Simulation summary

hexagonal Bi5VSm3 in P63/mcm was studied in GGA-PBE, where its atomic volume equals 29 A^3/atom. Within GGA-PBEsol, cubic NbCu in Pm-3m is found to have a density of states N(E) averaged over approximately EF ± 0.2 eV of 0.654 states/eV per atom and a ⟨vF⟩ of 4.128 10⁵ m/s. Within vdW-DF-cx, tetragonal Ni2KSe2 in I4/mmm is found to have a formation energy of -0.5 eV per atom. Within optB86b-vdW+SOC, tetragonal SnCe3La3Mg in P-4m2 (+3% isotropic strain within the (110) plane) is found to have a density of states N(E) averaged over approximately EF ± 0.2 eV of 2.977 states/eV per atom, a largest local spin magnetic moment μ_spin of 0.880 μB and a largest orbital moment magnitude on any atom of 0.402 μB. Within PET-OMat-S (machine-learned potential), C14 Co2Ta is found to have an atomic volume of 13 A^3/atom. In experiments on Co2Ta (Fd-3m), the volume is 12.59 Å³/atom (diffraction). triclinic ordered KGaI0.5Br2.5 in P1 was studied in GGA-PBEsol, where its isotropic aggregate VS equals 1.165 km s⁻¹ and its θD from the mean sound velocity equals 121.5 K. Mn2FeZnC in P4/mmm was studied in GGA-PBEsol, where its total magnetic moment per atom equals 1.2 μB per atom. monoclinic Al2TeS4 in C2/m (constrained to the In2TeS4 lattice) was studied in r2SCAN+D3(BJ), where its average nearest-neighbor distance ⟨dNN⟩ equals 2.301 Å and its avg. NN distance at the Al site (4 neighbors) equals 2.297 Å.